With PBE+D3(BJ), we obtain for TaMoS2Se2 in P3m1 a lattice constant a of 3.290 Å and a c-axis length of 12.31 Å. When LiInTe2 (tetragonal, I-42d) is measured, the density is 4.87 g/cm³. With PBEsol, we obtain for LiInTe2 (lithium indium telluride) in P3m1 a lattice constant a of 4.506 Å, a c-axis length of 7.278 Å, a crystallographic density D_x of 4.891 g/cm3, a nearest-neighbor distance averaged over all atoms of 2.711 Å and a min. internuclear distance of 2.638 Å. When Ti2Cu (I4/mmm) is measured, a = 2.946, c = 10.786 Å (tetragonal). Calculations on Ti2Cu in I4/mmm with r²SCAN yield a lattice constant a of 2.926 Å and a c-axis length of 10.68 Å. Calculations on a two-dimensional crystal of GeSSe with PBE yield a lattice constant a of 3.538 Å and a thickness excluding van der Waals radii of 2.907 Å. With PBE+D3(BJ), we obtain for Bi_Nb in NbWSe3Te in P3m1 (1-in-4 replacement) a lattice constant a of 3.386 Å, a c-axis length of 13.42 Å, an average bond length at the dopant site (6 nearest neighbors) of 2.967 Å and a relative change in volume per atom of 2.850 %. With PBE+D3(BJ), we obtain for InGa3Se3S in P3m1 a lattice constant a of 3.790 Å and a c-axis length of 16.05 Å. With r²SCAN, we obtain for B substituting for C in Ta2TiCN2 in Pm (25% B) a lattice constant a of 5.080 Å, a lattice constant b of 2.895 Å, a c-axis length of 5.299 Å, an average bond length at the dopant site (5 nearest neighbors) of 2.248 Å and a relative change in volume per atom of 0.919 %. In the lab, BiSCl (Pnma) shows a = 7.7, b = 4, c = 9.87 Å (diffraction, on the paper's own axes). Calculations on demicheleite-(Cl) (BiSCl) in Pnma with PBE+D3(BJ) yield a lattice constant a of 7.780 Å, a lattice constant b of 3.987 Å and a c-axis length of 9.748 Å. With PBEsol, we obtain for Ti6CN5 in P2/m a lattice constant a of 5.171 Å, a lattice constant b of 2.981 Å, a c-axis length of 7.309 Å and a lattice parameter β (conventional cell) of 90.03 °. Calculations on P substituting for N in ZrN in P63/mmc (5.56% P) with PBE yield a lattice constant a of 3.229 Å, a c-axis length of 5.749 Å, an average bond length at the dopant site (6 nearest neighbors) of 2.488 Å and a relative change in volume per atom of 2.847 %. With PBE, we obtain for GeSi3C3Sn in P3m1 a lattice constant a of 3.396 Å, a c-axis length of 11.48 Å, a crystallographic density D_x of 4.512 g/cm3, a nearest-neighbor distance averaged over all atoms of 2.002 Å and a min. internuclear distance of 1.866 Å. Calculations on Zn2Cd2Se3Te in P3m1 with PBEsol yield a lattice constant a of 4.204 Å and a c-axis length of 13.85 Å. Calculations on P substituting for S (site 4 of 4) in MoReS2Se2 in P1 (1 in 8) with PBE+D3(BJ) yield a lattice constant a of 3.180 Å, a lattice constant b of 5.516 Å, a c-axis length of 12.80 Å, an average bond length at the dopant site (3 nearest neighbors) of 2.438 Å and a relative change in volume per atom of -0.448 %. Calculations on SnCd2Se2Te in P3m1 with PBEsol yield a lattice constant a of 4.147 Å and a c-axis length of 10.09 Å. As measured, Na2CuP (Cmcm) has a = 8.67, b = 6.98, c = 5.3 Å (diffraction, on the paper's own axes). With PBEsol, we obtain for Na2CuP in Cmcm a lattice constant a of 8.634 Å, a lattice constant b of 6.885 Å and a c-axis length of 5.180 Å. With PBEsol, we obtain for CuHg3S4 in Pmm2 a lattice constant a of 3.977 Å, a lattice constant b of 8.076 Å and a c-axis length of 5.693 Å.